Calculations on TlInS2-II with DFT (PBE) yield a calculated band gap of 0.47 eV. Experiment gives TlInS2 (C2/c) a band gap of 2.2 eV (indirect).

Calculations on L12 PtAu3 (space group Pm-3m) with DFT (r2SCAN) yield a calculated band gap of 0.00 eV.

Calculations on trigonal C4 Ge1 Si3 Zr2 (space group No. 156) with LAK yield a calculated band gap of 0.00 eV.

Calculations on InGaO3 (space group P63/mmc) with PBE+D3(BJ) yield a calculated band gap of 1.26 eV. As measured, InGaO3 (β-Ga2O3 type, C2/m) has a band gap of 3.3 eV (approximate).

With HSE06@PBE, we obtain for orthorhombic Cd1 O10 Sn4 Zn1 (space group No. 38) (-2% biaxial strain in the (010) plane) a calculated band gap of 2.40 eV.

Calculations on trigonal ordered CdS0.5Se0.5 (space group No. 156) with hybrid DFT (HSE06) yield a calculated band gap of 1.46 eV.

With DFT (r2SCAN), we obtain for tetragonal Al1 Tc2 (space group No. 139) (-1.5% uniaxial strain along [001]) a calculated band gap of 0.00 eV.

Calculations on hexagonal Nb1 Ti9 (space group No. 187) (+1.5% uniaxial strain along [0001]) with DFT (r2SCAN) yield a calculated band gap of 0.00 eV. When unstrained Nb0.1Ti0.9 (alloy) is measured, the band gap is 0 eV (a metal, no gap).

Calculations on rutile GeO2 (space group P42/mnm) (at 7.5 GPa) with GW (G0W0 from LDA) yield a calculated band gap of 4.15 eV. In the lab, GeO2 (rutile, P42/mnm) at ambient pressure shows a band gap of 4.6 eV (single crystal, spectroscopic ellipsometry).

With HSEsol, we obtain for a sheet of Sn2Pt2S4Te3Se (+4.5% uniaxial strain along a shortest lattice vector) (remark: doubtful: the step to a band edge, which was taken from another method's bands, may not hold here) a calculated band gap of 0.00 eV.

Calculations on orthorhombic Al1 Bi2 Li1 Pb1 (space group No. 47) with DFT (PBEsol) yield a calculated band gap of 0.00 eV.

With DFT (LDA), we obtain for In2GaAlAs3P (space group Cm) a calculated band gap of 0.40 eV.

With DFT (PBEsol), we obtain for rhombohedral C1 Hf5 N4 (space group No. 166) (-2.4% biaxial strain in the (0001) plane, other dimensions held) a calculated band gap of 0.00 eV.

Calculations on cubic Ga1 Si1 Zn2 (space group No. 225) with DFT (PBEsol) yield a calculated band gap of 0.00 eV.

Calculations on monoclinic ordered In0.75Al0.25P (space group No. 8) (-2.4% uniaxial strain along [001], other dimensions held) with HSE06@PBE yield a calculated band gap of 1.89 eV. As measured, In0.75Al0.25P (alloy, P63mc) has a band gap of 2.05 eV (nanostructure, 300 K, cathodoluminescence).

With hybrid DFT (HSE06), we obtain for Ga4N3P (space group Pmm2) (remark: doubtful: the step to a band edge, which was taken from another method's bands, may not hold here) a calculated band gap of 0.98 eV.

Calculations on TiSiO4 (space group Pmma) (+2.25% biaxial strain in the (001) plane) with DFT (PBE) yield a calculated band gap of 3.29 eV.

With DFT (LDA), we obtain for orthorhombic As1 B2 N1 (space group No. 44) (on the lattice of B2NP) a calculated band gap of 0.00 eV.

With RPBE, we obtain for rhombohedral ordered Ga0.75Al0.25Sb (space group No. 160) (-2% uniaxial strain along [0001]) a calculated band gap of 0.00 eV.

Calculations on a nanosheet of Ge1 S1 Se3 Sn1 with PW91 yield a calculated band gap of 0.32 eV.

With DFT (r2SCAN), we obtain for Ba3Ti2SnO9 (space group Cmmm) a calculated band gap of 2.57 eV.

With hybrid DFT (HSE06), we obtain for PbCdTe2 (space group P3m1) a calculated band gap of 1.37 eV.

Calculations on trigonal Cd2 Mg1 Se6 Zn3 (space group No. 157) (+2.4% uniaxial strain along [1-100], other dimensions held) with HSE06@PBE yield a calculated band gap of 2.08 eV.

Calculations on rock-salt HgTe (space group No. 225) with HSEsol yield a calculated band gap of 0.00 eV. Measurements on HgTe (zincblende, F-43m) find a band gap of 0.0 eV (298 K, zero-gap, direct).

With hybrid DFT (HSE06), we obtain for K5AgSe3 (space group P-62m) a calculated band gap of 1.93 eV.

With optB88-vdW, we obtain for orthorhombic B5 P6 Sb1 (space group No. 38) (on the lattice of AlB5P6) a calculated band gap of 0.00 eV.

With SCAN, we obtain for trigonal Al1 Ga1 N3 Sc1 (space group No. 156) a calculated band gap of 1.80 eV.

Calculations on rhombohedral Sc4 Se1 Te2 (space group No. 166) with DFT (PBE) yield a calculated band gap of 0.00 eV.

With GW (G0W0 from PBE), we obtain for tetragonal BiOI a calculated band gap of 2.52 eV. In the lab, it shows a band gap of 1.78 eV (p-type).

With PBE+D3(BJ), we obtain for PbSiP2 (space group R3m) (on the lattice of PbSiAs2) a calculated band gap of 0.55 eV.

Calculations on rhombohedral Fe1 Ni3 (space group No. 166) with DFT (PBE) yield a calculated band gap of 0.00 eV.

Calculations on ilmenite-type MnGeO3 (at 5 GPa) with hybrid DFT (HSE06) yield a calculated band gap of 3.67 eV.